Calculated properties

Formula	Symmetry	Functional	Result	experiment
Sc6Bi2SbS3	C2/m, No. 12	PET-MAD-S 1.6 (machine-learned potential)	G_VRH 48.31 GPa; VRH-averaged elastic modulus E 119.7 GPa; highest phonon frequency at q = 0 for the cell used in the calculation 285.9 1/cm; ΔH_mix relative to Sc2BiS (R-3m) and Sc2SbS (R-3m) 8.911 meV atom⁻¹; Voigt-Reuss-Hill Poisson ratio ν_VRH 0.239; polycrystalline longitudinal sound velocity 4.919 km s⁻¹	-
ZrOsIrAl	F-43m	PET-OMAD-S (machine-learned potential)	G_VRH 105.8 GPa; VRH-averaged elastic modulus E 273.4 GPa; elastic constant C11 347.1 GPa; elastic constant C12 156.3 GPa; elastic constant C44 113.3 GPa; Voigt-Reuss-Hill Poisson ratio ν_VRH 0.293	-
BeInAlTe4	I-4	PBEsol	G_VRH 20.27 GPa; VRH-averaged elastic modulus E 51.00 GPa; elastic constant C11 51.77 GPa; elastic constant C12 22.70 GPa; elastic constant C13 28.40 GPa; elastic constant C33 54.94 GPa	-
zinc-blende GaN	F-43m	PBEsol	G_VRH 106.9 GPa; VRH-averaged elastic modulus E 269.7 GPa; elastic constant C11 271.2 GPa; elastic constant C12 147.0 GPa; elastic constant C44 153.8 GPa	C11 285 GPa (4.7 K, picosecond acoustics); GaN (F-43m): Young's modulus 293 GPa (film, Berkovich nanoindentation), C12 149 GPa (film, 515 nm, 295 K, surface Brillouin scattering), C44 157.7 GPa (film, 515 nm, 295 K, surface Brillouin scattering); GaN (P63mc): shear modulus 118 GPa
CaInO2Br	C2/m, No. 12	MACE-MPA-0 (machine-learned potential)	G_VRH 17.72 GPa; VRH-averaged elastic modulus E 47.49 GPa; Voigt-Reuss-Hill Poisson ratio ν_VRH 0.340; polycrystalline longitudinal sound velocity 4.028 km s⁻¹; vt (polycrystal) 1.983 km s⁻¹; Debye temperature from elastic wave velocities 245.6 K	-
HfNiAg	I4mm	PET-OMat-S (machine-learned potential)	G_VRH 51.87 GPa; VRH-averaged elastic modulus E 137.5 GPa; elastic constant C11 173.8 GPa; elastic constant C12 126.6 GPa; elastic constant C13 96.82 GPa; elastic constant C33 195.7 GPa	-
Mg2SiGeBi4	I-4, No. 82	AM05	G_VRH 13.36 GPa; VRH-averaged elastic modulus E 35.64 GPa; elastic constant C11 50.25 GPa; elastic constant C12 30.12 GPa; elastic constant C13 30.09 GPa; elastic constant C33 42.82 GPa	-
ScCa2BiO6	R3, No. 146	SevenNet-0 (machine-learned potential)	G_VRH 55.83 GPa; VRH-averaged elastic modulus E 144.7 GPa; elastic constant C11 217.3 GPa; elastic constant C12 104.4 GPa; elastic constant C13 78.36 GPa; elastic constant C33 143.3 GPa	-
KY2NbO6	R3	PBEsol	G_VRH 48.19 GPa; VRH-averaged elastic modulus E 126.7 GPa; elastic constant C11 210.6 GPa; elastic constant C12 109.6 GPa; elastic constant C13 65.83 GPa	-
Zr2TiRh	P4/mmm, No. 123	PET-OMat-S (machine-learned potential)	G_VRH 40.67 GPa; VRH-averaged elastic modulus E 109.7 GPa; elastic constant C11 169.9 GPa; elastic constant C12 112.2 GPa; elastic constant C13 92.69 GPa; elastic constant C33 156.6 GPa	-
Cd2Hg2S3Te	Pc, No. 7	PBEsol	G_VRH 15.34 GPa; VRH-averaged elastic modulus E 42.08 GPa; highest phonon frequency at q = 0 for the cell used in the calculation 280.4 1/cm; ΔH_mix relative to Hg4S3Te (Pmn21) and Cd4S3Te (Pmn21) 3.879 meV atom⁻¹; Voigt-Reuss-Hill Poisson ratio ν_VRH 0.371; polycrystalline longitudinal sound velocity 3.391 km s⁻¹	-
Cd3Al3Sb3SO2	Cm, No. 8	MACE-MPA-0 (machine-learned potential)	G_VRH 12.53 GPa; VRH-averaged elastic modulus E 34.52 GPa; highest phonon frequency at q = 0 for the cell used in the calculation 651.4 1/cm; ΔH_mix relative to CdAlSbS (R3m) and CdAlSbO (R3m) 6.328 meV atom⁻¹; Voigt-Reuss-Hill Poisson ratio ν_VRH 0.378; polycrystalline longitudinal sound velocity 3.637 km s⁻¹	-
FeNi2ZnN	P4/mmm, No. 123	PBEsol	G_VRH 85.07 GPa; VRH-averaged elastic modulus E 224.5 GPa; elastic constant C11 384.8 GPa; elastic constant C12 136.9 GPa; elastic constant C13 129.5 GPa; elastic constant C33 316.6 GPa	-
Zr2CB	P4mm, No. 99	SevenNet-l3i5 (machine-learned potential)	G_VRH 122.7 GPa; VRH-averaged elastic modulus E 306.7 GPa; elastic constant C11 358.1 GPa; elastic constant C12 174.1 GPa; elastic constant C13 67.81 GPa; elastic constant C33 502.0 GPa	-
Ir3PtAl4	P4/mmm, No. 123	PET-OMAD-S (machine-learned potential)	G_VRH 79.93 GPa; VRH-averaged elastic modulus E 212.9 GPa; elastic constant C11 346.4 GPa; elastic constant C12 132.5 GPa; elastic constant C13 188.3 GPa; elastic constant C33 220.5 GPa	-
K2AuBr3Cl	Amm2, No. 38	PBEsol	G_VRH 6.84 GPa; VRH-averaged elastic modulus E 17.44 GPa; highest phonon frequency at q = 0 for the cell used in the calculation 239.7 1/cm; ΔH_mix relative to K2AuBr4 (P4/mmm) and K2AuCl4 (P4/mmm) 0.109 meV atom⁻¹; Voigt-Reuss-Hill Poisson ratio ν_VRH 0.275; polycrystalline longitudinal sound velocity 2.323 km s⁻¹	-